Compound; Space group; Case; Method; Remark; V/N [Å³/atom]; measured
ZnCdSe2; P3m1; +2.4% (0001) biaxial strain; PBE; -; 27.3; -
LiFeSnO4; I-4m2; -; SevenNet-0 (machine-learned potential); -; 11.7; -
Sr2TiRuO6; P4/mbm; +1% biaxial strain in the (001) plane; PBE; -; 12.5; -
strontium zirconate; P4mm; -; rigid-ion Morse (force field); doubtful; 14.4; SrZrO3 (Pnma): volume = 13.79 Å³/atom (diffraction)